First-principles data

Calculations on tetragonal calcium tungstate with r2SCAN+U, Reuss's bound at 300 K yield a Reuss bulk modulus at 300 K by r2SCAN+U of 79.3 GPa. In the lab, it shows a bulk modulus of 77 GPa (scheelite, powder, high-pressure X-ray diffraction).